Simulation summary

Fe1 Rh2 S4 (P-1) | GAM | density of states within about 0.4 eV of the Fermi level 0.566 states/eV per atom | largest spin moment on one atom 2.339 μB
C1 Ga1 Ti2 (R3m), uniaxially strained by -1% along [1-100] | DFT (r2SCAN) | mean transverse strain 0.184 %
Al1 B4 Mn3 (Pmmm), (001) in-plane biaxial strain of +2% | r²SCAN+rVV10 (remark: doubtful) | energy relative to the unstrained cell 6.804 meV/atom | mean in-plane stress, positive in tension 6.108 GPa
chalcopyrite MgSnSb2 | DFT (r2SCAN) | elastic constant C33 56.60 GPa | elastic constant C44 25.32 GPa | Poisson's ratio (Hill average) 0.303 | longitudinal speed of sound in a polycrystal 3.770 km/s | transverse speed of sound in a polycrystal 2.006 km/s | elastic Debye temperature 204.4 K
ordered Mo0.25W0.75Te2 (Cm) | HSE12s (remark: doubtful: it includes the strain energy of another functional's geometry) | energy relative to the Pm order 0.034 meV/atom
BaTi2HfO6 (P4/mmm) | DFT (r2SCAN) | energy of formation -3.01 eV per atom
Ca2BiTaO6 (C2/m) | DFT-PBEsol | mean electron mass 0.48 electron masses
Bi2 O8 Ta1 Y1 (Imm2) | DFT-PBEsol | volume 14.1 Å³ per atom
CaH2 (Fm-3m), +0.5% biaxial strain in the (001) plane | DFT-PBEsol | volume 13.0 Å³ per atom [measured: unstrained CaH2 (Pnma): volume = 12.25 Å³/atom (150 K, diffraction)]
Cr1 Cu3 (Pmmn) | PET-OMat-S (machine-learned potential) (remark: not the ground state) | lowest optical phonon at the zone centre (negative if imaginary) 109.8 cm⁻¹
S4 Si1 Sr2 (P21/m) | optB88-vdW | mean electron mass 0.93 electron masses
Al3 Ga1 N3 Sb1 (Cm) | HISS | volume 15.6 Å³ per atom
C14H12N2O4 (P-1), -1.6% biaxial strain in the (001) plane | rVV10 (remark: doubtful: the cell isn't fully relaxed) | hole mass (harmonic mean over directions) 3.580 m_e | energy relative to the unstrained cell 0.262 meV/atom | mean in-plane stress, positive in tension -0.123 GPa
Mg2LaZnSb3 (P63/mmc) | PET-OMAD-S+D3(BJ) (machine-learned potential) | energy of formation -0.46 eV per atom
Y2Co4Si3P (P4mm), spins alternating (100) planes | DFT-PBEsol | density of states within about 0.2 eV of the Fermi level 0.671 states/eV per atom | largest spin moment on one atom 0.000 μB | energy relative to the ferromagnetic start 1.71 meV per Co atom
MgPbZn2Te4 (Amm2) | DFT (r2SCAN) | volume 34.3 Å³ per atom